Computed values

Q: What does MACE-MPA-0 (machine-learned potential) give for ordered Zr0.5Ti0.5WN in No. 38?
A: The volume is 13.3 Å³ per atom.

Task: estimate the r2SCAN+D3(BJ) result for Ga3AlNAs3 in No. 6 (+1% biaxial strain in the (001) plane).
Answer: volume 19.2 Å³ per atom

Q: What does PET-OMat-S (machine-learned potential) give for gadolinium disilicate in No. 12 (at 20 GPa)?
A: The volume is 11.8 Å³ per atom.
Measurements on Gd2Si2O7 (P-1) at ambient pressure find a volume of 12.29 Å³/atom (diffraction).

Q: What does mBEEF give for PtAg3 in No. 221 (-1% biaxial strain in the (111) plane)?
A: The volume is 16.3 Å³ per atom.

Task: estimate the BEEF-vdW result for Zr3Se4Te2 in P-3m1.
Answer: volume 29.5 Å³ per atom

Task: estimate the DFT (r2SCAN) result for CaLa2CuAl3Ge2 in No. 38.
Answer: volume 22.0 Å³ per atom

Q: What does hybrid DFT (HSE06) give for Cu2HgSiSeS2Te in No. 8 (-1% uniaxial strain along [100])?
A: The volume is 22.4 Å³ per atom.

Q: What does PET-MAD-S 1.6 (machine-learned potential) give for CsKLi2Se2 in P4mm?
A: The volume is 27.6 Å³ per atom.

Task: estimate the r2SCAN+rVV10 result for Zr4PtCu in P4/mmm.
Answer: volume 19.5 Å³ per atom

Task: estimate the r2SCAN+D3(BJ) result for Sr2TeI2 in No. 164.
Answer: volume 42.2 Å³ per atom

Task: estimate the MACE-MPA-0 (machine-learned potential) result for K2MgC2O6 in No. 166.
Answer: volume 12.9 Å³ per atom

Q: What does GFN1-xTB (tight binding) give for BAl3P3As in Pmm2?
A: The volume is 19.0 Å³ per atom.

Q: What does PET-MAD-S 1.6 (machine-learned potential) give for Ca4Mg2Sb3As in Cm?
A: The volume is 29.0 Å³ per atom.

Q: What does SevenNet-l3i5 (machine-learned potential) give for Zr6CB5 in P4/mmm?
A: The volume is 14.5 Å³ per atom.

Q: What does LAK give for InAlO3 in R3m (-3.6% biaxial strain in the (11-20) plane)?
A: The volume is 10.7 Å³ per atom.

Task: estimate the MACE-MPA-0 (machine-learned potential) result for Co2Pt8ZnCd in I4/mmm.
Answer: volume 15.0 Å³ per atom

Task: estimate the DFT (r2SCAN) result for AgC2N3 in Pnma (+2% biaxial strain in the (001) plane).
Answer: volume 14.9 Å³ per atom
In experiments on unstrained AgC2N3 (Pnma), the volume is 14.53 Å³/atom (diffraction).

Q: What does hybrid DFT (HSE06) give for Zn4SnGe3N8 in P1?
A: The volume is 11.9 Å³ per atom.

Task: estimate the DFT-PBEsol result for ordered Hg0.25Zn0.75S0.5Te0.5 in No. 156.
Answer: volume 24.9 Å³ per atom

Q: What does r2SCAN-L give for PtAu3 in No. 47?
A: The volume is 17.4 Å³ per atom.

Q: What does hybrid DFT (HSE06) give for ordered Fe2Al0.5Ga0.5B2 in No. 12?
A: The volume is 9.2 Å³ per atom.

Task: estimate the DFT-PBEsol result for ordered Ga0.25Al0.5In0.25P0.25As0.75 in No. 6.
Answer: volume 23.3 Å³ per atom

Task: estimate the hybrid DFT (HSE06) result for ordered Al0.5Ga1.5Se3 in No. 8.
Answer: volume 28.4 Å³ per atom

Task: estimate the DFT (r2SCAN) result for ordered Ba2AsBr0.5I0.5 in No. 166.
Answer: volume 40.6 Å³ per atom